Task: estimate the MACE-MPA-0+D3(BJ) (machine-learned potential) result for PbZnSSe (P3m1, #156) (+0.75% uniaxial strain parallel to [1-100]).
Answer: atomic volume 25.3 A^3/atom

Task: estimate the HSE06 result for a free-standing 2D crystal of BiSbI6.
Answer: CBM depth below vacuum 3.73 eV

Q: What does GFN1-xTB (tight binding) give for W2Mo2S7Se (Cm) (+2.4% biaxial strain in the (100) plane)?
A: The harmonic average of the effective mass of holes over crystal directions is 1.070 m0.

Task: estimate the rev-vdW-DF2 result for Si3C2Ge (P3m1, #156).
Answer: lattice parameter a 3.031 Å, unit-cell edge length c 21.10 Å, ρ_calc 3.580 g cm⁻³, mean distance to the closest neighbouring atom 1.981 Å, minimum distance from Si to its nearest neighbors 1.864 Å and distance from Si to its farthest first-shell neighbor 1.904 Å

Q: What does PBEsol give for TaSiCSn (Pmm2, #25) (under biaxial strain of -1.6% in the (001) plane)?
A: The atomic volume is 16.1 A^3/atom.

Q: What does PBEsol give for wurtzite CdS (P6_3mc, #186)?
A: The atomic volume is 24.8 A^3/atom.
In experiments on it, the volume is 25.12 Å³/atom (diffraction).

Task: estimate the PBE result for DyCrB2 (dysprosium chromium boride) (Imma, #74).
Answer: atomic volume 13.3 A^3/atom

Q: What does LDA give for Ge2SbGaTe5 (P3m1, #156) (under biaxial strain of +1.5% in the (0001) plane, other dimensions fixed)?
A: The density of states N(E) averaged over approximately EF ± 0.2 eV is 0.275 states/eV per atom.

Task: estimate the MACE-MPA-0 (machine-learned potential) result for VNi3Si4 (Pm).
Answer: atomic volume 12.5 A^3/atom

Q: What does PBE+D3(BJ) give for Cd2HgS2Se (P3m1) (+0.8% biaxial strain in the (0001) plane)?
A: The atomic volume is 26.9 A^3/atom.

Task: estimate the LDA result for cementite (Fe3C) (Pnma) (+2% uniaxial strain along [001], other dimensions held).
Answer: total magnetic moment per atom 1.50 μ_B/atom
Experimentally, unstrained Fe3C (cementite, Pnma) has a saturation moment per atom of 1.2 μB (291 K, average per Fe atom at 18 C).

Task: estimate the PBE result for Zn2BiBr (zinc bismuth bromide) (R-3m, #166).
Answer: elastic stiffness constant C44 8.51 GPa